Crystal; Space group; System; lab value; Method; Result
hexagonal Li-Pt-In-Sn compound LiPt2In2Sn; P63/mmc; -; -; r2SCAN; enthalpy of formation -0.55 eV per atom
cubic calcium lanthanum oxide Ca3LaO4; Pm-3m; -; -; r2SCAN; "density ρ 4.53 g/cm3; energy relative to competing phases 102 meV/atom; atomization energy per atom 5.77 eV per atom; density of states at the Fermi energy 0.20 per eV per atom"
tetragonal gallium aluminum phosphide GaAlP2; P-4m2; carriers: electrons; -; PBEsol, with HSE06's band energies; "electron mobility along the highest-mobility axis (full matrix elements) 370 cm² V⁻¹ s⁻¹; basal-plane electron mobility (tetragonal, trigonal or hexagonal crystal) 210 cm² V⁻¹ s⁻¹; μ_e ∥ c in a uniaxial crystal 370 cm² V⁻¹ s⁻¹; μ(m*_DOS/m_0)^(3/2) for electrons 280 cm² V⁻¹ s⁻¹; electron momentum relaxation time 72 fs; thermopower magnitude at an electron density of 10¹⁸ cm⁻³ from the same model 450 uV/K"
monoclinic Ge3SiO8; C2/m; temperature: 300; -; Boltzmann equation in r2SCAN; "isotropic average of the lattice thermal conductivity tensor at room temperature (Boltzmann transport, r2SCAN meta-GGA) 36.01 W/m-K; smallest principal value of the lattice thermal conductivity tensor at room temperature calculated with the r²SCAN functional 29.7 W/m-K; r2SCAN Boltzmann-transport lattice thermal conductivity anisotropy (highest/lowest direction) at room temperature 1.49; mean fractional phonon linewidth at room temperature from r²SCAN Boltzmann transport calculations 0.81 %; ratio of coherence conductivity κ_c to total lattice thermal conductivity κ_L at room temperature (BTE with the r2SCAN functional) 1.19 %"
titanium(IV) oxide-OI; -; -; TiO2 (P42/mnm): electronic permittivity = 6.34 (average over crystal directions); r2SCANh; "high-frequency dielectric constant 6.60; min. optical phonon freq. (Γ point) 119 1/cm; ω_max(Γ) with LO–TO splitting 860 1/cm"
CaY4BiSe4; I4/m; (310) surface; -; r2SCAN+rVV10; workfunction 2.84 eV
KNbO3; Amm2; -; volume = 12.94 Å³/atom (diffraction); r2SCAN+rVV10; cell volume per atom 12.9 Å³ per atom
Pb4Sn2TaSbO13; P21; -; -; r2SCAN; enthalpy of formation -1.87 eV per atom
orthorhombic MoRbSbO6; Ima2; -; -; HSE06; calculated min. direct gap 3.95 eV
trigonal Na5AlP2O8F2; P-3; -; -; an optimally tuned hybrid (PBE-based); "calculated band gap indirectness (E_dir − E_g) from the optimally tuned hybrid 0.00 eV; tuned short-range exact-exchange admixture 43.2 %; WF spread Ω for the orbital used to tune the hybrid 3.16 Å²"
trigonal terbium scandium selenide Tb2ScSe3; P-3m1; -; -; r2SCAN; bulk elastic modulus 87 GPa
cubic zirconium aluminum nitride Zr3Al3N; Fd-3m; -; -; r2SCAN; electrical resistivity due to phonon scattering at room temperature in the direction of highest conductivity (r²SCAN plus any spin-orbit coupling correction) 74.17 μΩ-cm
tetragonal zirconium nitride ZrN2; I4/mcm; -; -; HSE06; calculated band-gap energy 0.00 eV
rhombohedral zinc palladium oxide ZnPdO3; R3c; -; -; HSE06; calculated band-gap energy 1.70 eV
trigonal yttrium indium telluride Y2InTe4; P3m1; -; -; vdW-DF-cx; magnetic moment per atom 0.00 μB per atom
orthorhombic indium gallium sulfide InGa2S3 (100) surface; Pnnm; -; -; r2SCAN+rVV10; surface energy γ 0.66 J m-2
Ba2Sb3As; Pm; -; -; r2SCAN, with independent particles; "imaginary part of the film's refractive index at 365 nm 2.02; film refractive index at 365 nm 2.54"
CrVO4; Pmn21; -; -; r2SCAN+U; enthalpy of formation -2.32 eV per atom
orthorhombic silver tantalum sulfide Ag3TaS4; Pmn21; -; -; r2SCAN+rVV10; magnetic moment per atom 0.00 μB per atom
Zn2AsBr; I-42d; -; -; r2SCAN+rVV10; calculated band-gap energy 1.70 eV
orthorhombic perovskite strontium metaplumbate; -; -; formation enthalpy = -949.4 kJ/mol (powder, 298.15 K, isoperibol solution calorimetry in 6M HCl); HSE06; enthalpy of formation -1.71 eV per atom
Y2Au6Cd; I4/mmm; -; -; PBEsol; magnetic moment per atom 0.00 μB per atom
ThSi2-type BaGe2; I41/amd; (112) surface; -; r2SCAN; surface energy γ 0.47 J m-2
Ir7Pt9BeSi7; R3m; -; -; r2SCAN; "density ρ 15.46 g/cm3; energy relative to competing phases 31 meV/atom; atomization energy per atom 6.42 eV per atom; density of states at the Fermi energy 0.33 per eV per atom"